Compound & Symmetry & System & Method & Remark & Calculated band gap [eV] & measured \\
\hline
Sn4GeSeTe4 & R3m & - & DFT-HSE06 & - & 0.58 & - \\
MoS4V & P-6m2 & +3% equibiaxial strain in (0001) & r²SCAN+rVV10 & - & 0.00 & - \\
NO8TaY2 & Cm & - & HSEsol & - & 0.76 & - \\
S3Sb2 & - & 2D slab, biaxially strained in plane by -1% & SCAN & - & 1.03 & - \\
orthorhombic GeMgN2 & Pna2_1 & - & GLLB-SC & - & 4.71 & GeMgN2 (Pna21): band gap = 4.28 eV (film, optical transmittance) \\
GeSi3O8 & P3 & +1.2% biaxial strain in the (0001) plane & PBE0@PBE & - & 7.38 & - \\
Mg3S5Zn2 & Immm & ε_[010] = -1%, uniaxial & DFT-PBEsol & - & 1.22 & - \\
In5RhSm & P4/mmm & - & DFT-PBEsol & - & 0.00 & - \\
SnGe & F-43m & -0.5% biaxial strain in the (110) plane & DFT (LDA) & - & 0.00 & - \\
Ge3Ru4Si & R3 & - & HSE06@PBE & doubtful: the step to a band edge, which was taken from another method's bands, may not hold here & 0.25 & - \\
AlIn2N3 & P-3m1 & under an applied pressure of 4 GPa & DFT-r2SCAN & - & 1.81 & - \\
Al3AsGaP3 & Cm & -1% equibiaxial strain in (001) & HSE06@PBE & - & 2.03 & - \\
As2CdSi & P3m1 & - & DFT-PBEsol & - & 0.00 & As2CdSi (chalcopyrite, I-42d): band gap = 1.6 eV (298 K) \\
cubic Cs3Sb & - & under an applied pressure of 1 GPa & DFT-PBE & - & 0.97 & Cs3Sb (DO3, Fm-3m) at ambient pressure: band gap = 1.6 eV \\
AlGaN2 & P3m1 & - & GLLB-SC & - & 4.45 & - \\
As2K2S6Sn & P-3 & - & DFT-PBE & - & 0.93 & band gap = 1.89 eV (powder, diffuse reflectance) \\
AlB2N2P & P-6m2 & under an applied pressure of 3 GPa & PBE0 & doubtful: the run may have ended in a false, metastable or unconverged electronic or spin state & 0.46 & - \\
N5Ti3V2 & Immm & ε_[100] = -1.5%, uniaxial & WC & - & 0.00 & - \\
ClNOs2P2 & Pc & - & DFT (LDA) & - & 0.20 & - \\
2H-WSe2 & P63/mmc & -4.5% biaxial strain in the (0001) plane, other dimensions held & HSE03 & - & 1.06 & unstrained WSe2 (layer-type, P63/mmc): band gap = 1.2 eV \\
Au4Cu & R-3m & on the lattice of Au4Ag & RPBE & - & 0.00 & - \\
Co3Pd & C2/m & +0.75% equibiaxial strain in (001) & DFT-PBEsol & - & 0.00 & - \\
InAlP2 & P3m1 & - & GW (G₀W₀@LDA) & - & 2.11 & Al0.5In0.5P (alloy, F-43m): smallest direct gap = 2.61 eV (film, 6e+17 carriers per cm³, p-type cladding layer in laser structure, photoreflectance) \\
GaIn3O6 & R3 & - & mBJ & - & 3.10 & - \\
CuP2 & P2_1/c & [010], [001] shear strain component = +1.5% & GLLB-SC & - & 1.51 & unstrained CuP2 (P21/c): band gap = 1.55 eV (optical absorption edge at room temperature) \\
Ge4Si3Sn & P-43m & -0.75% equibiaxial strain in (111) & B3PW91 & - & 1.40 & - \\
rhombohedral AgBiSe2 & R-3m & uniaxially strained by +3% along [0001], zero transverse strain & HSE06@PBE & - & 0.86 & unstrained AgBiSe2 (P-3m1): band gap = 0.6 eV (at an unstated temperature) \\
FeMn2Ni & P4/mmm & (100)-plane biaxial strain: +1.5%, cell clamped out of plane & DFT-PBEsol & doubtful & 0.00 & - \\
As2FePdSe2 & P2_1 & - & DFT-PBEsol & - & 0.29 & - \\
Na2O3Pt & Fddd & - & HSE06@PBE & - & 3.07 & - \\
SSeSr & Cc & - & PBE0@PBE & - & 2.47 & - \\
Sc4CdSnC2 & P-6m2 & - & DFT-PBE & - & 0.00 & - \\